Calculated properties

Q: What does SOGGA give for K4HClBr2 (P2/m, No. 10)?
A: The volume per atom is 31.1 Å3/atom.

When NbAu2 (P6/mmm) is measured, the volume is 16.69 Å³/atom (diffraction).
Task: estimate the r2SCAN result for NbAu2 (P6/mmm, No. 191).
Answer: volume per atom 17.2 Å3/atom